crystal  symmetry  case  functional  calculated E_gap [eV]  observed
Ruddlesden-Popper Sr2HfO4  I4/mmm  -  optB88-vdW  3.82  -
PbHfCO  #156  under an applied pressure of 3 GPa  RPBE  0.00  -
ZnIn₂S₂Se₂  #35  -  HSEsol  1.97  -
LaFeO₃  #156  cell parameters taken from LaScO₃  DFT (PBE)  0.74  -
Li₂MnSiO₄  #42  +0.5% equibiaxial strain in (100)  DFT (PBE)  2.07  -
Ge3SiO8  R-3  -2.4% biaxial strain in the (0001) plane  HSE06@PBE  3.74  -
ZrAgZnC₂  #119  -1.6% equibiaxial strain in (001)  DFT (PBEsol)  0.00  -
LuScSi2O7  C2  -1.6% biaxial strain in the (010) plane  B3LYP  7.00  -
LiBiBr₄  -  freestanding sheet  GLLB-SC  4.36  -
TiSiC₂  #156  -2% equibiaxial strain in (0001)  DFT (PBE)  0.89  -
In₂Ga₂Al₃Sb₇  #119  -  PBE0  1.64  -
Cd₂AsH  #123  -  HSE06+SOC  0.00  -
ordered MgSe₀.₂₅Te₀.₇₅  #160  -  DFT (PBEsol)  1.88  -
K2PtH6  Fm-3m  -  HSE06@PBE  4.95  -
LiInO₂  #194  -  DFT-LDA  1.94  LiInO2 (tetragonal, I41/amd): band gap = 4.0 eV (powder, UV-vis diffuse reflectance)
cubic CaTiO₃  #221  -  DFT (PBEsol)  1.86  CaTiO3 (perovskite, Pnma): band gap = 3.56 eV